Calculated properties

- tetragonal La16IrSi11(210) slab (P-4, no. 81): r2SCAN surface energy 1.0 J/m²
- BiTeSe3 (P21/m): r2SCAN+rVV10 volume 31 Å³ per atom
- cubic ordered ScGa0.5Al0.5(100) slab (Fm-3m, no. 225): PBEsol surface energy 1.6 J/m²
- cubic ordered Hg0.25Cd0.75Te (P-43m, no. 215): HSE06 calculated least direct gap 1.12 eV [expt.: Hg0.25Cd0.75Te (alloy, F-43m): optical gap 1.03 eV (film, electrodeposited, annealed at 300 C, optical absorption)]
- monoclinic Ag2TiTe3 (C2/m, no. 12): r2SCAN+rVV10 bulk modulus 43 GPa
- monoclinic Cu2ZnSiTeS3(110) slab (Cm, no. 8): HSE06, as a correction to r2SCAN+rVV10 (remark: from the mean of two faces 1.1 eV apart; a learned potential puts a cut that couldn't be used 0.06 J/m² lower) ionisation energy by HSE06 5.38 eV, electron affinity by HSE06 3.50 eV
- rhombohedral K2ZrI6 (R-3, no. 148): HSE06+D3 net moment 0.0 μB per atom
- monoclinic ZrSe3 (P2_1/m, no. 11): vdW-DF-cx energy of formation -1.1 eV per atom
- CaHgO2 (R-3m): HSE06+D3 calculated least direct gap 4.21 eV, calculated band gap with spin-orbit coupling 3.71 eV, density 6.75 g/cm³, energy above competing phases -86 meV/atom
- monoclinic Mn13Ga4Ge2Sb2O28 (C2/m, no. 12): r2SCAN+U (remark: the magnetic order is undecided) largest atomic moment 4.32 μB, magnetisation 0.10 T, lead of parallel spins over the best other order -45 meV per magnetic atom
- trigonal SnB2O3F2(10-13) slab (P31m, no. 157): r2SCAN surface energy 0.6 J/m²
- MgSc2O4 (Fd-3m): r2SCAN0 net moment 0.0 μB per atom
- cubic LaAlO3: r2SCAN bulk modulus 212 GPa [expt.: LaAlO3 (R-3c): bulk modulus 195.8 GPa (average of Carpenter et al.'s measured elastic constants)]
- monoclinic CaLaGa3O7 (P2_1, no. 4): r2SCAN electronic permittivity 3.45, lowest optical vibration at Γ 29 cm⁻¹, highest vibration at Γ, with the longitudinal shift 790 cm⁻¹
- orthorhombic Li4Ti7O16 (Pnnm, no. 58): r2SCAN+U bulk modulus 95 GPa
- Bi3AlO6 (Cmc21): HSE06 calculated least direct gap 4.02 eV
- tetragonal MgZrPt6 (P4/mmm, no. 123): r2SCAN shear modulus 95 GPa, Young's modulus 248 GPa
- Hf4NiGe4 (C2/m): r2SCAN net moment 0.0 μB per atom
- monoclinic BaCaV2O7 (P2_1/c, no. 14): r2SCAN+U volume 16 Å³ per atom
- orthorhombic Mn2GeO4 (Pnma, no. 62): r2SCAN largest atomic moment 4.21 μB, magnetisation 0.00 T, lead of parallel spins over the best other order -37 meV per magnetic atom
- Zr5C3Bi2 (R-3m): r2SCAN shear modulus 72 GPa, Young's modulus 184 GPa
- monoclinic BaCa15Ge16O48 (Cm, no. 8): r2SCANh energy of formation -2.5 eV per atom
- orthorhombic InSiAs (Imm2, no. 44), lithium interstitial defect: a hydrogen-like model (on r2SCAN+rVV10's band mass) (remark: a hydrogen-like estimate) defect's donor level, below the conduction-band bottom 0.02 eV, defect's deepest level, from the nearer band edge 0.02 eV
- skutterudite CoSb3: r2SCAN+rVV10 volume 23 Å³ per atom [expt.: volume 23.69 Å³/atom (diffraction)]